Be3ZnTe4 (R3m, no. 160) by r2SCAN → a-axis lattice thermal conductivity at 300 K (r2SCAN, phonon BTE) 27.76 W m-1 K-1, BTE-calculated b-direction phonon thermal conductivity κph at 300 K in r2SCAN 27.76 W m-1 K-1, κL,c(300 K) from DFT (r2SCAN) + phonon BTE 16.30 W m-1 K-1, phonon mean free path at 50% cumulative lattice thermal conductivity at 300 K (BTE, r2SCAN) 104.7 nm, direction-averaged phonon thermal conductivity of the isotopically pure crystal at 300 K from the Boltzmann transport equation with r2SCAN 28.06 W m-1 K-1, r2SCAN BTE 4ph share of heat-carrying phonon scattering at T = 300 K 9.3 %
thorium oxytelluride (P4/nmm, no. 129) by r²SCAN+rVV10 → a-axis lattice thermal conductivity at 300 K (r2SCAN, phonon BTE) 6.79 W m-1 K-1, BTE-calculated b-direction phonon thermal conductivity κph at 300 K in r2SCAN 6.79 W m-1 K-1, κL,c(300 K) from DFT (r2SCAN) + phonon BTE 2.39 W m-1 K-1, phonon mean free path at 50% cumulative lattice thermal conductivity at 300 K (BTE, r2SCAN) 16.1 nm, direction-averaged phonon thermal conductivity of the isotopically pure crystal at 300 K from the Boltzmann transport equation with r2SCAN 5.54 W m-1 K-1, r2SCAN BTE 4ph share of heat-carrying phonon scattering at T = 300 K 7.0 %
In2Ca2SeS4 (P-3m1, no. 164) by r²SCAN+rVV10 → a-axis lattice thermal conductivity at 300 K (r2SCAN, phonon BTE) 9.85 W m-1 K-1, BTE-calculated b-direction phonon thermal conductivity κph at 300 K in r2SCAN 9.85 W m-1 K-1, κL,c(300 K) from DFT (r2SCAN) + phonon BTE 2.05 W m-1 K-1, phonon mean free path at 50% cumulative lattice thermal conductivity at 300 K (BTE, r2SCAN) 38.8 nm, direction-averaged phonon thermal conductivity of the isotopically pure crystal at 300 K from the Boltzmann transport equation with r2SCAN 7.32 W m-1 K-1, r2SCAN BTE 4ph share of heat-carrying phonon scattering at T = 300 K 10.9 %
wakefieldite (yttrium orthovanadate) by r2SCAN → a-axis lattice thermal conductivity at 300 K (r2SCAN, phonon BTE) 8.05 W m-1 K-1, BTE-calculated b-direction phonon thermal conductivity κph at 300 K in r2SCAN 8.05 W m-1 K-1, κL,c(300 K) from DFT (r2SCAN) + phonon BTE 11.51 W m-1 K-1, phonon mean free path at 50% cumulative lattice thermal conductivity at 300 K (BTE, r2SCAN) 23.8 nm, direction-averaged phonon thermal conductivity of the isotopically pure crystal at 300 K from the Boltzmann transport equation with r2SCAN 9.21 W m-1 K-1, r2SCAN BTE 4ph share of heat-carrying phonon scattering at T = 300 K 8.0 %; vs experimental value: thermal conductivity = 8.9 W/(m K) (in the basal plane, 295 K, quasi-one-dimensional flash method), thermal conductivity = 9.5 W/(m K) (single crystal, along c, undoped, approximate literature average)